compound & space group & system & functional & result & measured \\
\hline
BaSrZrPbO6 & Pmmm & - & rVV10+U & volume 15 Å^3/atom & - \\
B4Al2P5As & Pmm2 & - & PBEsol & theoretical density 3.118 g cm⁻³; ⟨d$_{NN}$⟩ 2.064 Å; cell parameter a 3.381 Å; unit cell dimension b 3.404 Å; lattice parameter c 15.13 Å; ⟨d$_{NN}$⟩ (B site, 4-fold coordination) 2.022 Å & - \\
cubic BaO$_6$SrZr$_2$ & Fm$\bar{3}$m & -1.6% biaxial strain in the (001) plane & PET-OMAD-S+D3(BJ) (machine-learned potential) & strain energy E$_s$ 8.977 meV atom⁻¹; average in-plane normal stress (+ tensile, − compressive) -6.594 GPa & - \\
orthorhombic ordered W$_{0.25}$Mo$_{0.75}$Se$_2$ & Pmm2 & - & PBE+D3(BJ) & cell parameter a 3.276 Å; unit cell dimension b 12.72 Å; lattice parameter c 5.675 Å; theoretical density 7.745 g cm⁻³; ⟨d$_{NN}$⟩ 2.527 Å; minimum first-shell distance around W 2.527 Å & - \\
cubic AsSc & F$\bar{4}$3m & - & B3LYP & calculated energy gap 2.9 eV & AsSc (Fm-3m): band gap = 0 eV (metallic, no gap) \\
cubic AuBiLi$_2$ & F$\bar{4}$3m & at 2.5 GPa & PBE & volume 19 Å^3/atom & AuBiLi2 (F-43m) at ambient pressure: volume = 18.38 Å³/atom (diffraction) \\
periclase (MgO) & - & +0.75% uniaxial strain along [110] & GLLB-SC & directionally averaged hole effective mass (harmonic mean) 1.186 m0 & - \\
CuAl2-type CrSb$_2$ & - & spins ferromagnetic & revTPSS & net magnetization 0.7 μB per atom & CrSb2 (I4/mcm): saturation moment per atom = 0.4 μB (saturation moment) \\
WTiP2Cl2 & P-6m2 & on the lattice of WCrP2Cl2 & r2SCAN & density of states within about 0.2 eV of the Fermi energy 0.666 states/eV per atom & - \\
trigonal CdPbSeTe & P3m1 & - & PET-OMat-S (machine-learned potential) & volume 38 Å^3/atom & - \\
trigonal AlGaNP & P3m1 & +2% biaxial strain in the (0001) plane & PBEsol & strain energy E$_s$ 8.631 meV atom⁻¹; average in-plane normal stress (+ tensile, − compressive) 4.539 GPa & - \\
rhombohedral As$_3$Ga$_2$In$_3$N$_2$ & R3m & - & SevenNet-0 (machine-learned potential) & lowest zone-center optical phonon frequency (negative if imaginary) 21.66 cm^-1 & - \\